Computed values

Within HSE06, a (110)-oriented tetragonal Ni₂RhSc₃ surface [No. 123] (t_film = 6.6 Å) is found to have a computed energy gap of 0.00 eV.

Within PBEsol+DMFT, orthorhombic Ni₂MgAs [No. 63] is found to have a computed energy gap of 0.00 eV.

Ag2GeS3 [Cmc21] was studied in HSE06, where its computed energy gap equals 1.78 eV. In experiments on it, the band gap is 2.04 eV (powder, UV-vis diffuse reflectance).

Within PBEsol+DMFT, a (110)-cut slab of MnSc₂Mg₂S₆ (slab thickness of about 10 Å, indexed in the ordered cell, S atoms nearest the surface replaced with Te) is found to have a computed energy gap of 1.50 eV.

Pb2SeTe [Pmm2] was studied in r2SCAN+rVV10+SOC, where its computed energy gap equals 0.00 eV. As measured, PbSe0.5Te0.5 (alloy, Fm-3m) has a band gap of 0.3 eV (300 K, optical gap).

Within HSE06, β-PtO₂ [No. 58] is found to have a computed energy gap of 2.02 eV. As measured, PtO2 (P-3m1) has a band gap of 1.3 eV (film, optical).

a (100)-oriented monoclinic K₂HOCl surface [No. 11] (t_film = 12.1 Å) was studied in HSE06, where its computed energy gap equals 4.84 eV.

Within EV93, a (100)-oriented tetragonal Al₄FeSc₂Ge₂ surface [No. 139] (t_film = 6.0 Å) is found to have a computed energy gap of 0.00 eV.